According to PBEsol, Sn3Ge5 (space group #6) has a DOS near E_F (about ±0.4 eV) of 0.089 states/eV per atom.
At the PBE+U level, Gd5Si3C (space group #193) shows a magnetization M of 4.04 μ_B/atom.
According to GLLB-SC, Al3GaO6 (space group #146) has a computed band gap E_g of 7.71 eV. Measurements on Al3GaO6 (alloy, R-3c) find a band gap of 7.88 eV (film, XPS energy-loss onset).
At the PBE level, Ca3MgF8 (space group #65) (-3% biaxial strain parallel to (010), zero out-of-plane strain) shows an avg. NN distance r_NN of 2.224 angstrom, a shortest center-to-vertex distance in the Mg coordination polyhedron of 2.162 angstrom and a maximum first-shell bond length around magnesium of 2.241 angstrom.
According to GFN1-xTB (tight binding), In4GaYN6 (space group #8) (remark: without LO-TO splitting) has a highest optical phonon frequency at Γ of 609 cm-1.
According to LDA, Mn4Ni3Pd (space group Im-3m) has a magnetization M of 0.00 μ_B/atom.
According to PBE, ZrTaC2 (space group #25) has a computed band gap E_g of 0.00 eV.
According to MS2, AlTiO3 (space group #156) has a highest spin magnetic moment among all atomic sites of 0.838 μB.
At the MACE-MPA-0 (machine-learned potential) level, Na3Ag3O2I2 (space group P-4m2) (+2% biaxial strain in the (001) plane, other dimensions held) shows a total energy per atom referenced to zero strain of 4.622 meV per atom and a half-trace of the in-plane stress tensor (compression negative) of 1.696 GPa.
At the PBE+D3(BJ)+SOC level, B3N2P (space group #38) (remark: doubtful) shows a direction-averaged hole mass m_h (harmonic mean) of 0.491 m_e.
According to LDA, NbMoN2 (space group #164) (at a pressure of 10 GPa) has a DOS near E_F (about ±0.2 eV) of 0.389 states/eV per atom and an average electron speed at the Fermi level of 6.153 10⁵ m/s.
At the PBE level, HAuO2 (space group Pnnm) (at 10 GPa) shows a mean atomic volume of 9.5 Å^3/atom.
At the CHGNet 0.3.0 (machine-learned potential) level, zinc oxide (uniaxial strain ∥ [0001]: +2.4%) (remark: without LO-TO splitting) shows a highest optical phonon frequency at Γ of 482 cm-1. When unstrained ZnO (P63mc) is measured, the highest zone-centre phonon is 551.7 cm⁻¹ (single crystal, 10 K, inelastic neutron scattering).
According to PBEsol, AgNaF2 (space group #166) has an E_form of -1.79 eV per atom.
According to LDA, Bi3As5O12 (space group #1) has a computed minimum direct band gap of 2.719 eV.
At the PBE level, YP (space group Fm-3m) shows a DOS near E_F (about ±0.2 eV) of 0.103 states/eV per atom, a polycrystalline shear modulus in the Voigt-Reuss-Hill approximation of 61.23 GPa, an aggregate Young's modulus Y (VRH) of 148.6 GPa, an elastic modulus C11 of 201.4 GPa, an elastic modulus C12 of 28.95 GPa and an elastic modulus C44 of 48.55 GPa.
According to PBE, HfTi2VO8 (space group #8) (-1.5% (001) biaxial strain) has a lattice constant a of 12.25 angstrom, a b of 3.780 angstrom, a unit-cell parameter c of 6.743 angstrom, a density of 5.026 g cm⁻³, an avg. NN distance r_NN of 1.868 angstrom and a shortest center-to-vertex distance in the Hf coordination polyhedron of 1.968 angstrom.
According to LDA, NiAgCu2 (space group R3m) has a computed band gap E_g of 0.00 eV.
At the PW91 level, a sheet of SnSe2 shows an EA of 5.35 eV.
At the PW91 level, CdZnSe2 (space group #160) (+4.5% biaxial strain parallel to (0001), zero out-of-plane strain) shows a computed minimum direct band gap of 0.554 eV. In the lab, unstrained CdZnSe2 (alloy, F-43m) shows a band gap of 2.1 eV (experimental value quoted from Adachi's 2009 compilation).
At the PBEsol level, gallium antimonide (space group #63) (at a pressure of 2 GPa) shows a mean atomic volume of 22.1 Å^3/atom.
At the PBE+D3(BJ) level, In3GaSe4 (space group #156) (uniaxial strain ∥ [1-100]: -1.5%) shows a direction-averaged hole mass m_h (harmonic mean) of 0.144 m_e, a total energy per atom referenced to zero strain of 1.189 meV per atom and a uniaxial stress (tension positive) of -0.891 GPa.
At the PET-OMat-S (machine-learned potential) level, manganese sulfide (space group #194) shows a mean atomic volume of 15.1 Å^3/atom. As measured, MnS (F-43m) has a volume of 21.95 Å³/atom (diffraction).
According to PBE, Ta2NbN3 (space group P-6) has a DOS near E_F (about ±0.2 eV) of 0.102 states/eV per atom.